First-principles data

Task: estimate the TPSS result for Al2 Ni1 Ru1 (space group #65) (67% unlike-species pairs, P4/mmm ordering).
Answer: density of states within about 0.4 eV of the Fermi level 0.257 states/eV per atom and energy relative to the Cmmm order -10.44 meV/atom

Task: estimate the HSE06@PBE result for cubic perovskite BaZrO₃ (under uniaxial strain of +1% in the [111] direction, other dimensions fixed).
Answer: calculated smallest direct gap 5.193 eV
In experiments on unstrained BaZrO3 (cubic perovskite, Pm-3m), the smallest direct gap is 4.89 eV (UV-visible transmittance).

Q: What does PET-OMat-S (machine-learned potential) give for Cd2 Li1 Ru1 (space group #225) (fixed LiRuIn₂ cell)?
A: The lowest optical phonon at the zone centre (negative if imaginary) is 124.7 cm⁻¹.

Q: What does DFT-PBEsol give for Co1 Ni4 Si10 (space group #139) (biaxially strained by -0.5% in the (001) plane)?
A: The calculated band gap is 0.00 eV.

Q: What does GW (G0W0@LDA) give for ordered Zr₀.₅Hf₀.₅O₂ (space group #123)?
A: The calculated band gap is 5.05 eV.

Q: What does DFT (LDA) give for Hf2 Na2 O5 (space group #123)?
A: The volume is 13.4 Å³/atom.

Q: What does HSE06@PBE give for SnSiO4 (space group Cmmm) (-0.5% uniaxial strain along [001])?
A: The calculated smallest direct gap is 3.688 eV.

Q: What does DFT (LDA) give for Ni1 Pd1 (space group #166) (biaxially strained by -1% in the (0001) plane)?
A: The calculated band gap is 0.00 eV.